formula, space group, case, functional, remark, result, measured
Ba3O(TeO3)2, No. 15, -, DFT (r2SCAN), -, density 5.09 g/cm³; energy above competing phases 77 meV/atom; cohesive energy 4.73 eV/atom, -
Ra3(AsO4)2, No. 166, -, DFT (r2SCAN), -, volume 16.9 Å³ per atom, -
K3NaLa4O8, No. 166, -, DFT (r2SCAN), -, computed band gap 4.28 eV, -
BaZr4Tc3Sb, No. 65, -, DFT (r2SCAN), -, density 6.93 g/cm³; energy above competing phases 26 meV/atom; cohesive energy 5.70 eV/atom; states at Fermi level 0.56 per eV per atom, -
MgInGaS4, No. 91, -, DFT (r2SCAN), -, bulk modulus 80 GPa, -
RbNi15N3, Cmmm, -, DFT (r2SCAN), -, density 7.06 g/cm³; energy above competing phases 76 meV/atom; cohesive energy 4.43 eV/atom; states at Fermi level 0.74 per eV per atom, -
SnGe2Si, No. 122, -, DFT (PBEsol), -, energy of formation 0.04 eV per atom, -
TlBO3, No. 62, -, DFT (r2SCAN), -, electronic permittivity by r2SCAN 4.34, -
Ta3Be2Si (311), No. 227, -, DFT (r2SCAN), -, surface energy 2.55 J/m², -
HfZrTiSi4SbSe, Amm2, -, DFT (r2SCAN), -, bulk modulus 109 GPa, -
LiB2C2, No. 166, -, optB88-vdW, -, density 2.08 g/cm³; energy above competing phases 222 meV/atom; states at Fermi level 0.26 per eV per atom, -
Rh5Cu3Be8, Pm-3m, -, hybrid DFT (HSE06), -, computed band gap 0.00 eV, -
Ta5Mo3AsSe15, No. 8, -, r2SCAN+rVV10, -, shear modulus 31 GPa; Young's modulus 76 GPa, -
Pr3SbSe3, No. 161, -, DFT (r2SCAN), -, density 6.72 g/cm³; energy above competing phases 37 meV/atom, -
Nd2NiGe3 (112), No. 44, -, DFT (r2SCAN), "on the NiGe side of (112), next to Nd and Ni", energy of CH4's fragments side by side in r2SCAN -0.07 eV, -
CsTbMgTe3, No. 63, -, hybrid DFT (HSE06), 4f levels left out, computed least direct gap 2.47 eV, -
Be2SiC2, P42/nmc, -, hybrid DFT (HSE06), -, net moment 0.00 μB per atom, -
MgRu3Os3Al2Si7, No. 2, element: Al, "r2SCAN, with a core hole", -, mean Al 2p3/2 binding energy with a core hole 73.03 eV; range of the Al 2p3/2 binding energies over the sites 0.45 eV, -
Li2GaAlTe4, No. 82, -, HSE06+D3, -, computed least direct gap 2.93 eV; computed band gap with spin-orbit coupling 2.15 eV; density 4.61 g/cm³; energy above competing phases 1 meV/atom, -
Rb3BiO3, No. 198, -, hybrid DFT (HSE06), -, volume 25.0 Å³ per atom, -
La4Rh3Pt9, No. 221, -, DFT (r2SCAN), -, volume 18.4 Å³ per atom, -
ZnTi2O4 (11-20), No. 160, -, DFT (r2SCAN), -, surface energy 1.20 J/m², -
UCr4C4, No. 87, -, DFT (r2SCAN), -, energy of formation -0.14 eV per atom, -
Tl2Al2W3MoO16, No. 156, -, hybrid DFT (HSE06), -, computed band gap 5.18 eV, -
Cs2LiScCl6, No. 225, -, a fit to the RPA's screening (on r2SCAN's bands), -, inverse range of the screening 1.29 Å⁻¹, -
CrSn2O4(PO4)2, P-1, -, G₀W₀@r2SCAN, -, computed band gap by G0W0 5.06 eV, -
TbYPt6 (110), No. 225, -, r2SCAN+rVV10, -, surface energy 2.27 J/m², -
Hf3C2Sb2 (0001), No. 166, -, DFT (r2SCAN), -, surface energy 0.05 J/m², -
GaBP2, No. 122, -, r2SCAN+rVV10, -, bulk modulus 123 GPa, -
L12 Pt3Ag, No. 221, -, DFT (r2SCAN), -, volume 15.6 Å³ per atom, volume = 14.83 Å³/atom (diffraction)
BiZn7O3F13, P-1, -, DFT (r2SCAN), -, electronic permittivity by r2SCAN 3.14, -
TlTaF6, No. 205, -, DFT (r2SCAN), -, shear modulus 3 GPa; Young's modulus 9 GPa, -